{"formula": "cubic NbC(110) surface", "sg": "No. 216", "case": "film thickness 3.4 Å", "experimental value": "NbC (Fm-3m): work function 4.02 eV (298 K)", "xc": "rev-vdW-DF2", "work function [eV]": 4.5}
{"formula": "Sr2CuO4", "sg": "I4/mmm", "case": "Zn substituting for Cu, 1 in 5", "xc": "DFT (LDA)", "remark": "doubtful", "density of states within about 0.4 eV of the Fermi level [states/eV per atom]": 0.417}
{"formula": "rhombohedral MnNiTe2", "sg": "No. 160", "case": "nanosheet, number of layers: 2", "xc": "rev-vdW-DF2", "magnetic moment [μB per atom]": 0.8}
{"formula": "Ru2Al3", "sg": "I4/mmm", "case": "Cd substituting for Al (next to 9 Al and 5 Ru), 1 in 27", "xc": "DFT-r2SCAN", "density of states within about 0.4 eV of the Fermi level [states/eV per atom]": 0.307}
{"formula": "cubic AgPb(110) surface", "sg": "No. 221", "case": "film thickness 7.8 Å", "xc": "DFT-PBE", "surface energy [J/m²]": 0.4}
{"formula": "rhombohedral ordered AlSe0.5S0.5", "sg": "No. 160", "case": "nanosheet, 1 ML", "xc": "PBE+D3(BJ)", "cleavage energy [J/m²]": 0.3}
{"formula": "antifluorite Li2S", "sg": "Fm-3m", "xc": "DFT-r2SCAN", "highest zone-centre vibration of the computed cell [cm⁻¹]": 512.1}
{"formula": "hexagonal MoTe2", "case": "nanosheet, number of layers: 3", "xc": "DFT (LDA)", "hole mass (harmonic mean over directions) [m_e]": 2.247}
{"formula": "tetragonal ordered Mg0.5Zn0.5O", "sg": "No. 123", "experimental value": "Mg0.5Zn0.5O (alloy): band gap 4.5 eV (film, metastable solid solution)", "xc": "HSE06@PBE", "theoretical band gap [eV]": 3.5}
{"formula": "NiB", "sg": "Cmcm", "experimental value": "volume 8.02 Å³/atom (diffraction)", "xc": "DFT-PBEsol", "volume [Å³ per atom]": 8}
{"formula": "rhombohedral ordered PbS0.5Se0.5", "sg": "No. 166", "case": "neutral Se on the S site, 28-atom supercell, referenced to the pure elements", "xc": "DFT (LDA)", "remark": "doubtful: it includes the strain energy of another functional's geometry", "formation energy [eV]": 0.2}
{"formula": "KNaF2", "sg": "R-3m", "xc": "DFT-PBEsol", "lattice constant a [Å]": 3.499, "lattice constant c [Å]": 17.42, "density [g/cm³]": 2.700, "mean distance to the nearest neighbour [Å]": 2.440, "shortest distance between two atoms [Å]": 2.388}
{"formula": "Zr", "case": "(10-11) film, about 10 Å thick, with Hf for the outermost Zr", "xc": "DFT-PBE", "density of states within about 0.2 eV of the Fermi level [states/eV per atom]": 1.431}
{"formula": "TiW2", "sg": "Fmmm", "case": "(100) surface, 6.3 Å film", "xc": "DFT-PBEsol", "mean distance to the nearest neighbour [Å]": 2.602, "distance between the film's outermost nuclei [Å]": 4.817, "shortest distance between two atoms [Å]": 2.577}
{"formula": "orthorhombic ordered Sn0.75Si0.25C", "sg": "No. 38", "case": "B-on-Si substitution, 25% B-doped", "xc": "r2SCAN+D3(BJ)", "theoretical widest gap near the Fermi level [eV]": 1.051, "theoretical gap between filled and empty levels [eV]": 0.000}
{"formula": "tetragonal TaRu2Al(110) surface", "sg": "No. 123", "case": "film thickness 8.8 Å", "xc": "DFT-PBE", "density of states within about 0.2 eV of the Fermi level [states/eV per atom]": 0.591}
{"formula": "rock-salt LiCl(001) surface", "sg": "No. 225", "case": "film thickness 15.4 Å", "xc": "DFT-PBE", "remark": "doubtful: it includes the strain energy of another functional's geometry", "surface energy [J/m²]": 0.1}
{"formula": "orthorhombic AgBiOCl2", "sg": "No. 63", "case": "nanosheet, 1 ML", "xc": "r2SCAN+D3(BJ)", "cleavage energy [J/m²]": 1.0}
{"formula": "orthorhombic K2Au2GeSe4(010) surface", "sg": "No. 70", "case": "film thickness 14.0 Å", "xc": "WC", "theoretical band gap [eV]": 1.4}
{"formula": "monoclinic ordered Ba1.5Sr0.5OI2", "sg": "No. 8", "xc": "PBE+D3", "volume [Å³ per atom]": 34}
{"formula": "rhombohedral Li2PtOsO6", "sg": "No. 148", "case": "neutral Li-site vacancy, 40-atom host supercell", "xc": "DFT-PBE", "density of states within about 0.4 eV of the Fermi level [states/eV per atom]": 0.409}
{"formula": "cubic BP(110) surface", "case": "film thickness 9.5 Å", "experimental value": "bulk BP (zincblende, F-43m): band gap 2.1 eV (300 K)", "xc": "DFT-HSE06", "theoretical band gap [eV]": 1.3}
{"formula": "rutile GeO2(100) surface", "case": "film thickness 4.5 Å", "xc": "LAK", "electron affinity [eV]": 6.0}
{"formula": "tetragonal ordered Sc0.6In0.4N", "sg": "No. 139", "xc": "PET-MAD-S 1.6 (machine-learned potential)", "lowest optical phonon at the zone centre (negative if imaginary) [cm⁻¹]": 99.71}
{"formula": "monoclinic ordered Mg0.75Zn0.25SiO3", "sg": "No. 5", "xc": "r2SCAN+D3(BJ)-ATM", "volume [Å³ per atom]": 14}
{"formula": "hexagonal ZnTe", "sg": "No. 181", "experimental value": "ZnTe (F-43m): band gap 2.26 eV", "xc": "r2SCAN+D3(BJ)", "theoretical widest gap near the Fermi level [eV]": 1.001, "theoretical gap between filled and empty levels [eV]": 1.001}
{"formula": "rhombohedral Al2CTe", "sg": "No. 160", "xc": "DFT-PBEsol", "lattice constant a [Å]": 3.626, "lattice constant c [Å]": 19.98}
{"formula": "monoclinic AlCl3", "sg": "No. 12", "case": "nanosheet, number of layers: 3", "xc": "DFT (LDA)", "theoretical band gap [eV]": 5.0}
{"formula": "monoclinic PdNiGeSi(010) surface", "sg": "No. 11", "case": "film thickness 6.9 Å", "xc": "DFT-r2SCAN", "density of states within about 0.2 eV of the Fermi level [states/eV per atom]": 0.446}
{"formula": "trigonal YNiAl", "sg": "No. 157", "case": "Li-on-Ni substitution (9-fold site), substitution level 1/9", "xc": "DFT-r2SCAN", "remark": "doubtful: the k-mesh, or the interpolation on it, may be too coarse", "lattice constant a [Å]": 6.927, "lattice constant c [Å]": 3.976}
{"formula": "orthorhombic AlCdZr2Ni4In2", "sg": "No. 38", "xc": "DFT-PBE", "remark": "doubtful: it includes the strain energy of another functional's geometry", "formation energy [eV per atom]": -0.3}
{"formula": "TiO2(B)", "case": "(110) face, film thickness 3.6 Å", "xc": "DFT-PBEsol", "mean distance to the nearest neighbour [Å]": 1.817, "distance between the film's outermost nuclei [Å]": 2.944, "shortest distance between two atoms [Å]": 1.784}